DFT results

## ScAlO3 (Cm)
RPBE results
remark: doubtful: it includes the strain energy of another functional's geometry
energy of formation: -2.93 eV per atom

## In2GaNAs2 (P3m1, trigonal)
GGA-PBEsol results
density: 5.888 g/cm³
mean distance to the nearest neighbour: 2.291 Å
lattice constant a: 3.926 Å
lattice constant c: 9.787 Å
mean distance from the N site to its 4 nearest neighbours: 2.235 Å

## ZnSiN2 (P-6m2), at 12 GPa
PBE+D3(BJ) results
density of states within about 0.2 eV of the Fermi level: 0.252 states/eV per atom
mean Fermi velocity: 5.416 10⁵ m/s

## CdZnSeTe (P3m1, trigonal), +1% biaxial strain in the (0001) plane
GGA-PBEsol results
lattice constant a: 4.307 Å
lattice constant c: 7.083 Å
density: 5.611 g/cm³
mean distance to the nearest neighbour: 2.598 Å
shortest distance from Te to its first shell of neighbours: 2.629 Å
longest distance from Te to its first shell of neighbours: 2.752 Å

## ordered Mg0.75Zn0.25Se (C2/m, monoclinic)
MACE-MPA-0 (machine-learned potential) results
energy of formation: -1.03 eV per atom

## M'-YTaO4 (P2/c, monoclinic), -2.4% biaxial strain in the (001) plane
GGA-PBEsol results
calculated smallest direct gap: 4.360 eV
expt.: unstrained YTaO4 (C2/c): band gap 5.0 eV (transmittance)

## Al4PAs2Sb (Pm, monoclinic), -1.5% biaxial strain in the (010) plane
GGA-PBEsol results
remark: without LO-TO splitting
top optical phonon: 427 cm⁻¹

## ScInSe2Te, sheet
PET-OMAD-S (machine-learned potential) results
lowest optical phonon at the zone centre (negative if imaginary): 19.92 cm⁻¹

## CuGe2SnO5 (P3m1), +0.75% uniaxial strain along [1-100]
LDA results
density of states within about 0.2 eV of the Fermi level: 0.285 states/eV per atom

## NiPt (P2, monoclinic)
GGA-PBE results
density of states within about 0.2 eV of the Fermi level: 1.563 states/eV per atom
spin polarisation near the Fermi level: -58.17 %
largest spin moment on one atom: 0.810 μB
expt.: Ni0.5Pt0.5 (alloy, Fm-3m): ordered moment 0.28 μB (for Ni, magnetic diffuse neutron scattering)

## ZrSiC2 (Cm, monoclinic)
GGA-PBE results
hole mass (harmonic mean over directions): 0.524 m_e

## GaAl2N3 (P3m1)
GGA-PBEsol results
remark: without LO-TO splitting
top optical phonon: 773 cm⁻¹

## Au5CuSn2 (Pmm2, orthorhombic)
GGA-PBEsol results
density of states within about 0.2 eV of the Fermi level: 0.297 states/eV per atom

## GaSb (P63mc), on the lattice of InSb
GGA-PBE results
bulk modulus: 14 GPa
expt.: unstrained GaSb (F-43m): bulk modulus 57 GPa

## ordered InP0.5As0.5 (P-4m2, tetragonal), +1.6% biaxial strain in the (110) plane, other dimensions held
GGA-PBEsol results
energy relative to the unstrained cell: 4.537 meV/atom
mean in-plane stress, positive in tension: 1.936 GPa

## PtNiCu2 (R3m, rhombohedral)
EAM (force field) results
volume: 12.2 Å³ per atom

## ordered Hf0.5Ti0.5O2 (Cm, monoclinic), +1% uniaxial strain along [010]
GGA-PBE results
volume: 13.7 Å³ per atom

## Zr2PbO3 (P-6m2, hexagonal)
MACE-MPA-0 (machine-learned potential) results
remark: doubtful: it relaxed to a cell whose proportions differ from the given one's by over 8%
lowest optical phonon at the zone centre (negative if imaginary): -85.96 cm⁻¹

## PbBr2, 2D form
optB88-vdW results
mean in-plane Young's modulus of the sheet: 14.20 N/m

## Pt2Si (I4/mmm, tetragonal), +1% uniaxial strain along [001]
LDA results
density of states within about 0.2 eV of the Fermi level: 0.237 states/eV per atom
mean Fermi velocity: 11.04 10⁵ m/s
energy relative to the unstrained cell: 0.796 meV/atom
uniaxial stress, positive in tension: 1.788 GPa

## Cs2Na2Sb2O5 (Cm, monoclinic), -1% biaxial strain in the (010) plane
GGA-PBE results
energy relative to the unstrained cell: 0.752 meV/atom
mean in-plane stress, positive in tension: -0.351 GPa

## Ba2PbMoO6 (P4/mmm, tetragonal)
r²SCAN results
remark: doubtful: it includes the strain energy of another functional's geometry
energy of formation: -2.25 eV per atom

## ordered Ge0.5Si0.5O2 (Cmmm, orthorhombic), +1.6% uniaxial strain along [100], other dimensions held
GGA-PBEsol results
mean distance to the nearest neighbour: 1.821 Å
shortest distance from Si to its first shell of neighbours: 1.797 Å
longest distance from Si to its first shell of neighbours: 1.833 Å

## WReSe4 (P-6m2, hexagonal)
LDA results
density of states within about 0.2 eV of the Fermi level: 0.630 states/eV per atom
largest spin moment on one atom: 0.000 μB

## GeSiCSn (P3m1), at 4 GPa
GGA-PBE results
volume: 18.3 Å³ per atom

## TiRh2CuAl8 (Cmmm, orthorhombic)
PW91 results
remark: doubtful: it includes the strain energy of another functional's geometry
energy of formation: -0.38 eV per atom

## ordered In0.75Ga0.25P (Amm2, orthorhombic), at 6 GPa
GGA-PBE results
volume: 23.1 Å³ per atom

## Ga2AlN3 (P3m1, trigonal)
GGA-PBEsol results
bulk modulus: 193 GPa

## ordered TiSi0.5Ge0.5 (P-6m2, hexagonal), +2% biaxial strain in the (11-20) plane
GGA-PBEsol results
strain normal to the (11-20) plane: -3.096 %

## rock-salt SnTe, -1% biaxial strain in the (110) plane
GGA-PBEsol results
density: 6.708 g/cm³
mean distance to the nearest neighbour: 3.106 Å
shortest distance from Sn to its first shell of neighbours: 3.106 Å
longest distance from Sn to its first shell of neighbours: 3.133 Å
strain normal to the (110) plane: 0.689 %
expt.: unstrained SnTe (cubic, Fm-3m): density 6.445 g/cm³ (298 K)

## TiNbO4 (I-4m2, tetragonal), +2.4% biaxial strain in the (001) plane, other dimensions held
rSCAN results
density of states within about 0.2 eV of the Fermi level: 0.409 states/eV per atom
spin polarisation near the Fermi level: 75.31 %
largest spin moment on one atom: 0.496 μB

## ordered Ga0.25In0.75Sb (Amm2, orthorhombic)
r²SCAN results
bulk modulus: 45 GPa